Simulation summary

Within optB86b-vdW, alpha-Mg3Bi2 is found to have an incompressibility of 38 GPa. Experimentally, Mg3Bi2 (P-3m1) has a bulk modulus of 38.4 GPa (resonant ultrasound spectroscopy). Within r2SCAN+D3, fcc Ir in Fm-3m is found to have an incompressibility of 392 GPa. Experiment gives Ir (Fm-3m) a bulk modulus of 355 GPa (fcc). Within LDA, Reuss's bound, as under hydrostatic pressure, AgAuTe4 in P2/c is found to have an incompressibility of 39 GPa. In the lab, AgAuTe4 (P2/c) shows a bulk modulus of 41.1 GPa (low-pressure monoclinic P2/c, single crystal, 300 K, high-pressure XRD). BaB6 in Pm-3m was studied in optB88-vdW, where its incompressibility equals 147 GPa. Within OFR2, B1 ZrC is found to have an incompressibility of 231 GPa. In the lab, it shows a bulk modulus of 206 GPa (298 K). Within HSE06+D3, NaCl-type NaI is found to have an incompressibility of 21 GPa. In the lab, it shows a bulk modulus of 15.1 GPa (piston volume). UO2 in Fm-3m was studied in rev-vdW-DF2, where its incompressibility equals 211 GPa. In experiments on it, the bulk modulus is 212 GPa. RbTi2(PO4)3 in R-3c was studied in r2SCAN+D3, where its incompressibility equals 128 GPa. Experimentally, RbTi2(PO4)3 (R-3c) has a bulk modulus of 104 GPa (R-3c, single crystal, high-pressure single-crystal XRD). Within r2SCAN, rutile NiF2 is found to have an incompressibility of 129 GPa. Experiment gives it a bulk modulus of 120.7 GPa (adiabatic). Within r2SCAN, Reuss's bound at 300 K, skutterudite CeFe4P12 is found to have an incompressibility of 163 GPa. In experiments on it, the bulk modulus is 162 GPa (filled skutterudite, high-pressure X-ray diffraction). Within PET-OMat, Reuss's bound at 300 K, on a structure that the potential relaxed and DFT didn't, LaRu4Sb12 in Im-3 is found to have an incompressibility of 86 GPa. Measurements on LaRu4Sb12 (Im-3) find a bulk modulus of 98 GPa. matlockite-type SrClF in P4/nmm was studied in r2SCANh, where its incompressibility equals 55 GPa. Experimentally, it has a bulk modulus of 61 GPa.